Simulation summary

B2S3 (boron sulfide) in Cc, #9 by r²SCAN => average volume per atom 39 Å3/atom; vs experiment: B2S3 (P21/c): volume = 20.04 Å³/atom (diffraction)
Rh4O3 in P321, #150 by r²SCAN => E_f -0.5 eV per atom
SrTaCu2As3 in P2221 by r²SCAN => E_f -0.6 eV per atom
Be2Mo2BN5 in R3m, #160 by r²SCAN => B0 304 GPa
Nb2Rh2B3 in C2/m, #12 by r²SCAN => net magnetic moment μ 0.0 μ_B/atom
KAuO2 (potassium aurate) in Pmmm, #47 by r²SCAN => net magnetic moment μ 0.0 μ_B/atom
Si3PCl in Pca21, #29 by r2SCAN+rVV10 => average volume per atom 22 Å3/atom
LuYMoFe3 in P63mc, #186 by r²SCAN => net magnetic moment μ 0.0 μ_B/atom
Ra2BaWO6 in Fm-3m, #225 by r²SCAN => shear modulus μ 21 GPa, E-modulus 58 GPa
AgFeF5 in C2/c, #15 by r2SCAN+U => E_f -2.1 eV per atom
Li5(B2H7)2(BH4)3 in P21/c by r²SCAN => E_f -0.3 eV per atom
Nb4Si in Cmcm, #63 by r²SCAN => net magnetic moment μ 0.0 μ_B/atom
K2CuTiO4 in P-4n2, #118 by HSE => computed smallest direct gap 3.75 eV
orthorhombic niobium oxyphosphate in Pnma, #62 by r²SCAN => average volume per atom 15 Å3/atom; vs experiment: volume = 14.25 Å³/atom (diffraction)
ZnGaAlAs2S in Imm2, #44 by HSE => E_f -0.6 eV per atom
ScTiSbO6 in P6322 by r2SCAN+rVV10 => mass density 4.94 g/cm3, formation energy with respect to competing phases 121 meV per atom, E_coh 5.98 eV per atom
AuInS2 in I-42m by r2SCAN+rVV10 => mass density 6.20 g/cm3, E_coh 3.60 eV per atom
NdMn3V4O12 in Im-3, #204 by r2SCAN+U (remark: 4f moments left out) => net magnetic moment μ 1.0 μ_B/atom
HgNiO3 in R-3c, #167 by r²SCAN => largest site-resolved magnetic moment 0.41 μ_B, magnetisation μ0M 0.00 T, magnitude of the spin polarization at the Fermi level 99 %, energy gain of the FM state over the most stable alternative spin configuration 4 meV per magnetic atom
ordered Sb2Se2.5S0.5 in P21/m, #11 by r2SCAN+rVV10 => formation energy with respect to competing phases 11 meV per atom, E_coh 3.06 eV per atom
BiAlSe2F4 in P1, #1 by PET-MAD, harmonic, on a structure that the potential relaxed and DFT didn't => lowest zone-center optical phonon frequency (MLIP, imaginary shown as negative) 10 cm⁻¹, highest Γ-point phonon frequency without LO-TO splitting (machine-learning potential) 712 cm⁻¹, lowest cell-doubling zone-boundary phonon frequency (MLIP, imaginary modes shown as negative) 4 cm⁻¹, largest imaginary phonon frequency from a machine-learning potential (given as negative, 0 if none) 0 cm⁻¹, MLIP maximum phonon frequency 753 cm⁻¹, average phonon frequency from a machine-learning interatomic potential 258 cm⁻¹
LaVS4 in P21/c by r2SCAN+rVV10 => mass density 3.74 g/cm3, formation energy with respect to competing phases 118 meV per atom, E_coh 5.08 eV per atom
ThZr3Pt4 in Cm, #8 by r²SCAN => net magnetic moment μ 0.0 μ_B/atom
α-manganese molybdate by r²SCAN => mass density 4.21 g/cm3, formation energy with respect to competing phases 23 meV per atom, E_coh 5.51 eV per atom; vs experiment: density = 4.05 g/cm³ (α, 297 K, pycnometry)